DFT-LDA gives Sc3GaO6 [R3] (at 20 GPa) a calculated Eg of 4.24 eV.
r²SCANh predicts that La2ScGaO6 [P21/c] (on the lattice of La2ScInO6) has a calculated Eg of 5.60 eV.
When HfS2 (P-3m1) is measured, the band gap is 2.06 eV (an indirect gap, at 20 K, by optical transmittance and thermoreflectance, on a single crystal). HSE06 hybrid DFT gives 1T-hafnium disulfide a calculated Eg of 1.64 eV.
Measurements on Mo2BC (Cmcm) find a band gap of 0 eV (a metal, no gap). DFT (PBE) gives Mo2BC [I-4m2] a calculated Eg of 0.00 eV.
HSE06@PBE gives ordered AlP₀.₂₅As₀.₅Sb₀.₂₅ [Pmm2] (+3% biaxial strain in the (001) plane) a calculated Eg of 1.45 eV.
As measured, unstrained LiF (Fm-3m) has a band gap of 14.2 eV. WC predicts that rock-salt lithium fluoride (+0.8% uniaxial strain along [001]) has a calculated Eg of 9.07 eV.
DFT (PBEsol) gives Hf3 N8 Sn3 [R3̄m] (on the lattice of Ge3Sn3N8) a calculated Eg of 2.21 eV.
rSCAN gives ordered Al₀.₂₅In₀.₅Ga₀.₂₅As [P4̄2m] (+0.8% uniaxial strain along [001]) a calculated Eg of 0.68 eV.
In the lab, unstrained TiSi2 (face-centred orthorhombic, Fddd) shows a band gap of 0 eV (a metal, no gap). DFT (PBEsol) predicts that C54-titanium disilicide (+1.5% biaxial strain in the (001) plane) has a calculated Eg of 0.00 eV.
In experiments on unstrained ZnS (2H, P63mc), the band gap is 3.91 eV (2 K, gap at Gamma). WC gives wurtzite ZnS [P63mc] (-2.4% biaxial strain in the (0001) plane) a calculated Eg of 2.32 eV.
Experiment gives BiOBr (P4/nmm) a band gap of 2.92 eV (experimental value quoted from Springer Materials). PBE0@PBE predicts that tetragonal BiOBr [P4/nmm] has a calculated Eg of 3.77 eV.
HSE06@PBE gives W2SeTe3 [P3m1] a calculated Eg of 1.00 eV.
DFT (PBEsol) predicts that manganese sulfide [R3̄m] (remark: doubtful) has a calculated Eg of 0.35 eV.
HSE06@PBE predicts that ordered Mg₀.₂₅Cd₀.₅Zn₀.₂₅Te [Cm] (-0.5% uniaxial strain along [001]) has a calculated Eg of 1.71 eV.
When LiCl (Fm-3m) is measured, the band gap is 9.4 eV (NaCl structure). r2SCAN meta-GGA predicts that rock-salt lithium chloride has a calculated Eg of 7.44 eV.
r2SCAN meta-GGA predicts that ordered Hf₀.₅Ti₀.₅N [P4/mmm] (-1.6% uniaxial strain along [110]) has a calculated Eg of 0.00 eV.